Computed values

crystal; symmetry; case; theory; remark; highest optical phonon frequency at Γ [cm^-1]; measured
WMo₃Se₈; P6̄m2; -1.5% uniaxial strain along [11-20]; GFN1-xTB (tight binding); "doubtful: it relaxed to a cell whose proportions differ from the given one's by over 8%; without LO-TO splitting"; 304; -
CsYCdBr₆; P312; -; r²SCAN; without LO-TO splitting; 203; -
chalcopyrite silver aluminium sulfide; I4̄2d; +1.2% biaxial strain in the (001) plane; GGA-PBEsol; without LO-TO splitting; 432; -
AsSeBr; P21/m; -; PET-MAD-S 1.6+D3(BJ) (machine-learned potential); without LO-TO splitting; 251; -
dicalcium silicate; P2₁/m; -; DFT-LDA; "doubtful; without LO-TO splitting"; 978; -
V₂PdC; R3m; -; GGA-PBEsol; without LO-TO splitting; 739; -
BeCu₂SiS₄; I4̄2m; +1% biaxial strain in the (100) plane; r²SCAN; without LO-TO splitting; 567; -
BaIrPdO6; P312; -1.6% biaxial strain in the (0001) plane; MACE-MPA-0 (machine-learned potential); without LO-TO splitting; 618; -
Cs₃TaSe₂Po₂; Fmm2; -; GGA-PBEsol; without LO-TO splitting; 282; -
In3AlS6; Cm; +3.6% shear strain between [100] and [010]; r²SCAN+D3(BJ); without LO-TO splitting; 545; -
aluminum antimonide; -; +2.25% shear strain between [110] and [001]; GGA-PBEsol; without LO-TO splitting; 314; unstrained AlSb (F-43m): highest zone-centre phonon 319 cm⁻¹ (infrared reststrahlen reflectivity)
ZrAgZn₄; F4̄3m; -; HSE; without LO-TO splitting; 275; -
HfSn₂Te₆; R3̄; at 2 GPa; rVV10; without LO-TO splitting; 162; -
SbAsP₆; R3; -; PET-OMAD-S (machine-learned potential); without LO-TO splitting; 369; -
LaIrSn₃; I4mm; -; HSE; without LO-TO splitting; 223; -
CuSn2; Pnnm; -; GGA-PBEsol; without LO-TO splitting; 215; -